Computed values

In the lab, unstrained Cu2O (Pn-3m) shows a band gap of 2.17 eV.
Q: What does PBE+D3 give for cuprite Cu$_{2}$O (under uniaxial strain of +1.5% in the [001] direction)?
A: The computed E$_{g}$ (direct) is 0.546 eV.

Task: estimate the r²SCAN result for VTaN$_{2}$ (P-6m2).
Answer: formation energy -1.20 eV atom⁻¹

As measured, NbN (Fm-3m) has a plasma energy of 8.89 eV (film, Drude-Lorentz fit to a published dielectric function), a plasma energy of 10.6 eV (film, ellipsometry) and a plasma energy of 9.15 eV (film, Drude-Lorentz fit to a published dielectric function).
Q: What does PBEsol give for δ′-NbN (P63/mmc) (at 4 GPa)?
A: The density of states N(E) averaged over approximately E$_{F}$ ± 0.2 eV is 0.198 states/eV per atom, the average v$_{F}$ is 4.816 10⁵ m/s, the directionally averaged bare plasma frequency is 3.525 eV, the Drude plasma frequency for light polarized in the basal plane is 3.287 eV, the intraband plasma frequency ω$_{p}$ (E ∥ c) is 3.959 eV and the orientationally averaged ρλ figure of merit is 20.46 10⁻¹⁶ Ω m².

Task: estimate the PBEsol result for Ni$_{2}$BaP$_{2}$ (I4/mmm).
Answer: V/N 17.7 A^3/atom

Task: estimate the LDA result for Mg2RhAu (P4/mmm).
Answer: computed electronic band gap 0.00 eV

Task: estimate the PBEsol result for CsK2La3S6 (C2/m).
Answer: compression modulus 40 GPa

As measured, ZrSiO4 (amorphous) has a band gap of 6.0 eV.
Task: estimate the r²SCAN result for reidite (ZrSiO$_{4}$).
Answer: computed electronic band gap 4.75 eV

Task: estimate the PBEsol result for AlNi (P4/mmm) (at the lattice parameters of NiCu).
Answer: orientationally averaged ρλ figure of merit 8.468 10⁻¹⁶ Ω m², ρ$_{0λ}$ within the basal plane 11.67 10⁻¹⁶ Ω m² and out-of-plane (c-axis) ρλ product 5.469 10⁻¹⁶ Ω m²